Calculated properties

At the r2SCAN+rVV10 level, InBa₅ [C2/m] shows a mass per unit volume of 4.02 g cm⁻³, an energy relative to competing phases of 34 meV atom⁻¹, an atomization energy per atom of 2.50 eV per atom and a density of states at the Fermi level of 0.89 per eV per atom.
At the r2SCAN level, Ir₁₆TiCa₇O₄₈ [C2/m] shows a mass per unit volume of 7.74 g cm⁻³, an energy relative to competing phases of 56 meV atom⁻¹ and an atomization energy per atom of 5.15 eV per atom.
According to r2SCAN+rVV10, Mo₃CsCl₇ [P3̄1c] has a magnetic moment of 0.0 Bohr magnetons per atom.
At the the study of doping limits (r2SCAN, against HSE06's band edges) level, Al₄CO₄ [Cmc2₁] shows an n-type Fermi-level limit below EC of -0.44 eV and a p-type dopability limit above the valence band edge of 1.38 eV.
According to r2SCAN, a Sn₈RhGe₁₅O₄₈(1̄11) slab [P1] has a surface energy γ of 0.9 J/m2.
According to r2SCAN, the neutral sulfur vacancy in MgAg₂SiSe₃S [Cm] (in the sulfur-rich limit) has a defect formation enthalpy ΔHf of 2.5 eV.
According to r2SCAN+rVV10, an Ir₂SnO₆(111̄) slab [C2/m] has a surface energy γ of 1.9 J/m2.
At the HSE06 level, AlIn₃P₄ [P4̄m2] shows a computed energy gap of 1.9 eV. Experiment gives AlIn3P4 (alloy, P63mc) a band gap of 2.05 eV (nanostructure, 300 K, cathodoluminescence).
At the r2SCAN level, Al₄PtDy₂Si₂ [I4/mmm] shows a mass per unit volume of 6.74 g cm⁻³, an energy relative to competing phases of 11 meV atom⁻¹ and a density of states at the Fermi level of 0.31 per eV per atom.
At the evGW0 from r2SCAN level, zinc blende CdS [F4̄3m] shows a minimum direct band gap (evGW0) of 2.47 eV. Measurements on it find a band gap of 2.42 eV (sphalerite, 298 K).
At the r2SCAN level, VZr₃₁N₃₂ [Pm3̄m] shows a maximum magnetic moment on an individual atom of 1.83 Bohr magnetons, a magnetization of 0.00 T, an absolute DOS spin polarization at EF of 0.00 % and a ferromagnetic stabilization energy relative to the lowest competing magnetic order of -24 meV per magnetic atom.
According to a search for surface states (r2SCAN+rVV10), BeAg₂SiS₄ [I4̄] (remark: may differ on a face or cut of like energy; a learned potential puts a cut that couldn't be used 0.10 J/m² lower) has a surface band gap (semilocal DFT) of 2.50 eV.
According to r2SCAN, LaSbS₃ [P2₁/c] has an average volume per atom of 24 Å3/atom.
According to r2SCAN+rVV10, BaErAgSe3 [Cmcm] has an enthalpy of formation of -1.8 eV per atom.
According to r2SCAN, Mo₂C [P3̄1m] has an average volume per atom of 12 Å3/atom.
According to r2SCAN, MnZnCa₃O₆ [R3̄c] has a maximum magnetic moment on an individual atom of 2.48 Bohr magnetons, a magnetization of 0.00 T and a ferromagnetic stabilization energy relative to the lowest competing magnetic order of -9 meV per magnetic atom. Measurements on it find an ordered moment of 2.43 μB (for Mn, neutron powder diffraction).
According to PBEsol, SnPa₁₅N₁₆ [Im3̄m] has an average volume per atom of 15 Å3/atom.
According to r2SCAN, a Ca₂SbH(111) slab [P4/nmm] has a surface energy γ of 0.6 J/m2.
At the HSE06 with spin-orbit coupling where it matters, averaged at 300 K, over all directions level, InMgCuTe₃ [C222₁] (carriers: holes) shows a direction-averaged hole mass from HSE06 of 0.54 mₑ.
According to RPBE, a Ni₆FeTi(201) slab [P4/mmm] has an energy of oxygen adsorption with the revised Perdew–Burke–Ernzerhof (RPBE) functional of -0.84 eV, a RPBE adsorption energy of CO of -1.66 eV and a ΔE_O* − ΔE_CO* from RPBE of 0.82 eV.
According to r2SCANh, YCuTe2 [P2/m] has a computed energy gap of 0.9 eV. As measured, YCuTe2 (low-temperature trigonal, P-3m1) has a band gap of 0.6 eV (ceramic).
At the r2SCAN level, Ru2CrGe [Fm-3m] shows a mass per unit volume of 10.23 g cm⁻³, an energy relative to competing phases of -165 meV atom⁻¹ and an atomization energy per atom of 5.29 eV per atom.
According to r2SCAN+rVV10, a chalcopyrite SnBeP₂(102) slab has a surface energy γ of 1.2 J/m2.
At the r2SCAN+rVV10 level, Pt₇Co₃ [C2/m] (remark: 71% if the elements aren't told apart) shows a Wulff area ratio A_{hkl}/A_total for the dominant form of 40 %.
According to r2SCAN, the (110) surface of Y6Co2In [Immm] has a work function φ of 3.5 eV.
At the the study of doping limits (r2SCAN, against HSE06's band edges) level, LaLi₃Sb₂ [P3̄m1] shows an n-type Fermi-level limit below EC of -0.84 eV, a p-type dopability limit above the valence band edge of -0.79 eV and a minimum of the electron and hole doping limits of -0.84 eV.
According to a hydrogen-like model (on r2SCAN's band mass), zinc at an interstitial site in pyrochlore Ta₂Cd₂O₇ (remark: a hydrogen-like estimate) has a donor ionization energy of 0.00 eV and a deepest defect energy level (above the VBM or below the CBM, whichever is closer) of 0.00 eV.
At the HSE06 with spin-orbit coupling where it matters, over all directions level, TaSb₃O₇ [C222₁] shows an electron effective mass of 0.76 mₑ.
According to r2SCAN, TbCoC2 [Amm2] has an average volume per atom of 12 Å3/atom.
At the r2SCAN level, W₇NbTa₂₄ [Fmmm] shows a G of 80 GPa and an E-modulus of 214 GPa.
According to r2SCAN, double perovskite MgSr₂TeO₆ [I4/m] has a magnetic moment of 0.0 Bohr magnetons per atom.
At the r2SCAN level, CrSc₆La₁₇O₃₆ [P1] shows an enthalpy of formation of -3.6 eV per atom.